Simulation summary

Formula	Symmetry	Functional	Remark	Formation energy [eV/atom]	expt.
Au₂Sc	I4/mmm, tetragonal	GGA-PBEsol	-	-0.85	formation enthalpy -250.2 kJ/mol (high-temperature direct synthesis calorimetry)
WTe₂	Pmn2₁, orthorhombic	vdW-DF3-opt2	-	-0.08	formation enthalpy -38 kJ/mol (single crystal, 298.15 K, fluorine combustion calorimetry)
CdI2-type TiCl2	P-3m1	HSE06+D3	it relaxed far from the starting structure	-1.84	formation enthalpy -515 kJ/mol (CdI2 type)
NaInTe₂O₆	Pbca, orthorhombic	optB88-vdW	-	-1.48	-
KH₃Se₂O₆	Pbcn, orthorhombic	GGA-PBE	-	-1.05	formation enthalpy -1329.1 kJ/mol (polycrystal, 298.15 K, solution calorimetry)
AlSb	F-43m	GGA-PBEsol	-	-0.12	formation enthalpy -12.034 kcal/mol (298 K)
D024 Pd₃Hf	P6₃/mmc, hexagonal	r²SCAN+rVV10, corrected for spin-orbit coupling	-	-0.89	formation enthalpy -354 kJ/mol, or -0.9172 eV/atom (powder, direct synthesis calorimetry)
foordite (Nb₂SnO₆)	-	GGA-PBE	-	-2.37	-
Magnéli phase V₅O₉	-	BLYP	-	-2.48	formation enthalpy -3393 kJ/mol, or -2.512 eV/atom (powder, 298.15 K, combustion calorimetry)
orthorhombic Ba₂SiO₄	Pnma, orthorhombic	vdW-DF3-opt2	-	-3.21	formation enthalpy -2287.8 kJ/mol (298 K)
NbCuCs₂Se₄	Fddd, orthorhombic	HSE06	-	-1.13	-
CeTl₂P₂S₇	P2₁/c, monoclinic	SCAN	-	-0.89	-
Heusler InMnCu₂	-	GGA-PBEsol	-	0.12	-
CrSc₃O₆	R3̄, rhombohedral	SCAN	-	-3.57	-
vacancy-ordered double perovskite SnRb₂Br₆	Fm3̄m, cubic	GGA-PBEsol	-	-1.21	-
Ni2HfGa	Fm-3m	rev-vdW-DF2	-	-0.56	-